Calculated properties

## α-silicon nitride (P31c), +1% biaxial strain in the (0001) plane
PET-OMat-S (machine-learned potential) results
volume: 11 Å³/atom
observed: unstrained Si3N4 (P31c): volume 10.49 Å³/atom (diffraction)

## Pt2IrIn (P4/mmm)
PBEsol results
volume: 16 Å³/atom

## GeSi2O6 (C2), +2% uniaxial strain along [001]
PBE results
lattice constant a: 8.757 Å
lattice constant b: 4.987 Å
lattice constant c: 5.684 Å
density: 3.008 g/cm³
mean distance to the nearest neighbour: 1.646 Å
shortest distance from Ge to its first shell of neighbours: 1.755 Å

## ordered Hf0.5Ti0.5O2 (P-4m2)
PBE results
remark: doubtful
hole mass (harmonic mean over directions): 1.215 m_e